Compound, Symmetry, Functional, Result, experimental value
ordered Mg0.75Cd0.25O, No. 31, r2SCAN, orientation-averaged linear CTE (200 K) 2.9 ppm/°C; orientation-averaged linear CTE (300 K) 4.9 ppm/°C; orientation-averaged linear CTE (400 K) 6.0 ppm/°C; orientation-averaged linear CTE (500 K) 6.6 ppm/°C; orientation-averaged linear CTE (700 K) 7.2 ppm/°C; orientation-averaged linear CTE (1000 K) 7.5 ppm/°C, -
TiGe2, No. 180, r2SCAN, orientation-averaged linear CTE (100 K) 8.1 ppm/°C; orientation-averaged linear CTE (200 K) 11.8 ppm/°C; orientation-averaged linear CTE (300 K) 12.8 ppm/°C; orientation-averaged linear CTE (400 K) 13.2 ppm/°C; orientation-averaged linear CTE (500 K) 13.4 ppm/°C; orientation-averaged linear CTE (700 K) 13.6 ppm/°C, -
chalcopyrite CuAlTe2, -, r²SCAN+rVV10, orientation-averaged linear CTE (100 K) 4.3 ppm/°C; orientation-averaged linear CTE (200 K) 7.2 ppm/°C; orientation-averaged linear CTE (300 K) 8.0 ppm/°C; orientation-averaged linear CTE (400 K) 8.4 ppm/°C; orientation-averaged linear CTE (500 K) 8.5 ppm/°C; orientation-averaged linear CTE (700 K) 8.7 ppm/°C, "linear thermal expansion coefficient 9.13 10⁻⁶/K (chalcopyrite, powder, 298 K, average over directions, (2a+c)/3, X-ray diffraction)"
1T-Ta2CS2, No. 164, r²SCAN+rVV10, orientation-averaged linear CTE (100 K) 4.2 ppm/°C; orientation-averaged linear CTE (200 K) 6.3 ppm/°C; orientation-averaged linear CTE (300 K) 7.3 ppm/°C; orientation-averaged linear CTE (400 K) 7.7 ppm/°C; orientation-averaged linear CTE (500 K) 8.0 ppm/°C; orientation-averaged linear CTE (700 K) 8.2 ppm/°C, -
MnGa2O4, No. 227, r²SCAN+U, orientation-averaged linear CTE (100 K) 1.7 ppm/°C; orientation-averaged linear CTE (200 K) 4.9 ppm/°C; orientation-averaged linear CTE (300 K) 6.7 ppm/°C; orientation-averaged linear CTE (400 K) 7.5 ppm/°C; orientation-averaged linear CTE (500 K) 8.0 ppm/°C; orientation-averaged linear CTE (700 K) 8.5 ppm/°C, -
Al2Ge2O7, No. 15, r2SCAN, orientation-averaged linear CTE (200 K) 1.3 ppm/°C; orientation-averaged linear CTE (300 K) 2.6 ppm/°C; orientation-averaged linear CTE (400 K) 3.4 ppm/°C; orientation-averaged linear CTE (500 K) 3.9 ppm/°C; orientation-averaged linear CTE (700 K) 4.4 ppm/°C; orientation-averaged linear CTE (1000 K) 4.8 ppm/°C, -
ZrMnP, No. 62, r2SCAN, orientation-averaged linear CTE (100 K) 5.2 ppm/°C; orientation-averaged linear CTE (200 K) 9.3 ppm/°C; orientation-averaged linear CTE (300 K) 10.8 ppm/°C; orientation-averaged linear CTE (400 K) 11.4 ppm/°C; orientation-averaged linear CTE (500 K) 11.8 ppm/°C; orientation-averaged linear CTE (700 K) 12.3 ppm/°C, -
Sc6Pd7Al16, No. 225, r2SCAN, orientation-averaged linear CTE (1000 K) 12.8 ppm/°C; orientation-averaged linear CTE (1300 K) 12.9 ppm/°C, -
BaCu2O2, No. 141, r2SCAN, orientation-averaged linear CTE (100 K) 6.9 ppm/°C; orientation-averaged linear CTE (200 K) 9.3 ppm/°C; orientation-averaged linear CTE (300 K) 10.4 ppm/°C; orientation-averaged linear CTE (400 K) 10.8 ppm/°C; orientation-averaged linear CTE (500 K) 11.1 ppm/°C; orientation-averaged linear CTE (700 K) 11.4 ppm/°C, -
rock-salt YSb, -, r²SCAN+rVV10, orientation-averaged linear CTE (100 K) 7.2 ppm/°C; orientation-averaged linear CTE (200 K) 9.2 ppm/°C; orientation-averaged linear CTE (300 K) 9.7 ppm/°C; orientation-averaged linear CTE (400 K) 9.8 ppm/°C; orientation-averaged linear CTE (500 K) 9.9 ppm/°C; orientation-averaged linear CTE (700 K) 9.9 ppm/°C, -
HfZrO4, P21, r2SCAN, orientation-averaged linear CTE (1300 K) 8.6 ppm/°C, -
γ′-Cu3Al, -, r2SCAN, orientation-averaged linear CTE (100 K) 8.8 ppm/°C; orientation-averaged linear CTE (200 K) 13.2 ppm/°C; orientation-averaged linear CTE (300 K) 14.4 ppm/°C; orientation-averaged linear CTE (400 K) 14.9 ppm/°C; orientation-averaged linear CTE (500 K) 15.1 ppm/°C; orientation-averaged linear CTE (700 K) 15.4 ppm/°C, -
LaVO4, P21/c, r2SCAN, orientation-averaged linear CTE (100 K) 4.7 ppm/°C; orientation-averaged linear CTE (200 K) 7.2 ppm/°C; orientation-averaged linear CTE (300 K) 8.2 ppm/°C; orientation-averaged linear CTE (400 K) 8.7 ppm/°C; orientation-averaged linear CTE (500 K) 9.0 ppm/°C; orientation-averaged linear CTE (700 K) 9.3 ppm/°C, "linear thermal expansion coefficient 9.74 10⁻⁶/K (303 to 1173 K, high-temperature powder XRD)"
Mn3B4, No. 71, r2SCAN, orientation-averaged linear CTE (1000 K) 10.0 ppm/°C; orientation-averaged linear CTE (1300 K) 10.2 ppm/°C, -
MgB9N, No. 166, r2SCAN, orientation-averaged linear CTE (100 K) 1.4 ppm/°C; orientation-averaged linear CTE (200 K) 2.8 ppm/°C; orientation-averaged linear CTE (300 K) 4.3 ppm/°C; orientation-averaged linear CTE (400 K) 5.5 ppm/°C; orientation-averaged linear CTE (500 K) 6.4 ppm/°C; orientation-averaged linear CTE (700 K) 7.4 ppm/°C, -
rhombohedral LaCuO3, -, r2SCAN, orientation-averaged linear CTE (100 K) 4.7 ppm/°C; orientation-averaged linear CTE (200 K) 8.2 ppm/°C; orientation-averaged linear CTE (300 K) 9.9 ppm/°C; orientation-averaged linear CTE (400 K) 10.7 ppm/°C; orientation-averaged linear CTE (500 K) 11.1 ppm/°C; orientation-averaged linear CTE (700 K) 11.5 ppm/°C, -
Ba2CaTeO6, Fm-3m, r2SCAN, orientation-averaged linear CTE (100 K) 6.8 ppm/°C; orientation-averaged linear CTE (200 K) 9.4 ppm/°C; orientation-averaged linear CTE (300 K) 10.6 ppm/°C; orientation-averaged linear CTE (400 K) 11.3 ppm/°C; orientation-averaged linear CTE (500 K) 11.7 ppm/°C; orientation-averaged linear CTE (700 K) 12.0 ppm/°C, -
MgV2O4, I41/a, r²SCAN+U, orientation-averaged linear CTE (100 K) 0.6 ppm/°C; orientation-averaged linear CTE (200 K) 3.4 ppm/°C; orientation-averaged linear CTE (300 K) 5.2 ppm/°C; orientation-averaged linear CTE (400 K) 6.1 ppm/°C; orientation-averaged linear CTE (500 K) 6.6 ppm/°C; orientation-averaged linear CTE (700 K) 7.1 ppm/°C, -
Ti2Si, No. 140, r2SCAN, orientation-averaged linear CTE (100 K) 3.1 ppm/°C; orientation-averaged linear CTE (200 K) 6.4 ppm/°C; orientation-averaged linear CTE (300 K) 7.6 ppm/°C; orientation-averaged linear CTE (400 K) 8.1 ppm/°C; orientation-averaged linear CTE (500 K) 8.4 ppm/°C; orientation-averaged linear CTE (700 K) 8.7 ppm/°C, -
SrRu4Sb12, Im-3, r2SCAN, orientation-averaged linear CTE (100 K) 6.4 ppm/°C; orientation-averaged linear CTE (200 K) 8.6 ppm/°C; orientation-averaged linear CTE (300 K) 9.1 ppm/°C; orientation-averaged linear CTE (400 K) 9.4 ppm/°C; orientation-averaged linear CTE (500 K) 9.5 ppm/°C; orientation-averaged linear CTE (700 K) 9.7 ppm/°C, -
Hg3BeTe4, No. 215, r²SCAN+rVV10, orientation-averaged linear CTE (1000 K) 7.8 ppm/°C; orientation-averaged linear CTE (1300 K) 7.8 ppm/°C, -
WCoP2, No. 194, r2SCAN, orientation-averaged linear CTE (100 K) 2.7 ppm/°C; orientation-averaged linear CTE (200 K) 5.5 ppm/°C; orientation-averaged linear CTE (300 K) 6.5 ppm/°C; orientation-averaged linear CTE (400 K) 7.0 ppm/°C; orientation-averaged linear CTE (500 K) 7.3 ppm/°C; orientation-averaged linear CTE (700 K) 7.5 ppm/°C, -
orthorhombic Bi2SiO5, No. 36, r2SCAN, orientation-averaged linear CTE (100 K) 3.6 ppm/°C; orientation-averaged linear CTE (200 K) 5.1 ppm/°C; orientation-averaged linear CTE (300 K) 5.9 ppm/°C; orientation-averaged linear CTE (400 K) 6.4 ppm/°C; orientation-averaged linear CTE (500 K) 6.7 ppm/°C; orientation-averaged linear CTE (700 K) 7.1 ppm/°C, -
1T-HfS2, No. 164, r²SCAN+rVV10, orientation-averaged linear CTE (100 K) 8.4 ppm/°C; orientation-averaged linear CTE (200 K) 11.2 ppm/°C; orientation-averaged linear CTE (300 K) 12.1 ppm/°C; orientation-averaged linear CTE (400 K) 12.5 ppm/°C; orientation-averaged linear CTE (500 K) 12.7 ppm/°C; orientation-averaged linear CTE (700 K) 12.8 ppm/°C, -
δ-Sb2Te, -, r²SCAN+rVV10, orientation-averaged linear CTE (100 K) 13.5 ppm/°C; orientation-averaged linear CTE (200 K) 14.5 ppm/°C; orientation-averaged linear CTE (300 K) 14.7 ppm/°C; orientation-averaged linear CTE (400 K) 14.7 ppm/°C; orientation-averaged linear CTE (500 K) 14.7 ppm/°C, -
LaMgPd, P-62m, r2SCAN, orientation-averaged linear CTE (100 K) 12.0 ppm/°C; orientation-averaged linear CTE (200 K) 14.4 ppm/°C; orientation-averaged linear CTE (300 K) 15.0 ppm/°C; orientation-averaged linear CTE (400 K) 15.3 ppm/°C; orientation-averaged linear CTE (500 K) 15.4 ppm/°C; orientation-averaged linear CTE (700 K) 15.6 ppm/°C, -
chalcopyrite AgAlSe2, No. 122, r2SCAN, orientation-averaged linear CTE (100 K) 3.0 ppm/°C; orientation-averaged linear CTE (200 K) 5.7 ppm/°C; orientation-averaged linear CTE (300 K) 6.6 ppm/°C; orientation-averaged linear CTE (400 K) 6.9 ppm/°C; orientation-averaged linear CTE (500 K) 7.1 ppm/°C; orientation-averaged linear CTE (700 K) 7.3 ppm/°C, -
tetragonal YOF, -, r2SCAN, orientation-averaged linear CTE (1000 K) 14.7 ppm/°C, -
β-Si3N4, No. 176, r2SCAN, orientation-averaged linear CTE (1300 K) 3.5 ppm/°C, -
Ni2In3, No. 164, r2SCAN, orientation-averaged linear CTE (100 K) 10.6 ppm/°C; orientation-averaged linear CTE (200 K) 13.6 ppm/°C; orientation-averaged linear CTE (300 K) 14.4 ppm/°C; orientation-averaged linear CTE (400 K) 14.6 ppm/°C; orientation-averaged linear CTE (500 K) 14.8 ppm/°C; orientation-averaged linear CTE (700 K) 14.9 ppm/°C, -
orthorhombic CrVO4, Cmcm, r²SCAN+U, orientation-averaged linear CTE (100 K) 0.9 ppm/°C; orientation-averaged linear CTE (200 K) 3.1 ppm/°C; orientation-averaged linear CTE (300 K) 4.5 ppm/°C; orientation-averaged linear CTE (400 K) 5.3 ppm/°C; orientation-averaged linear CTE (500 K) 5.7 ppm/°C; orientation-averaged linear CTE (700 K) 6.2 ppm/°C, -
B1 BaO, -, r2SCAN, orientation-averaged linear CTE (1000 K) 15.9 ppm/°C, -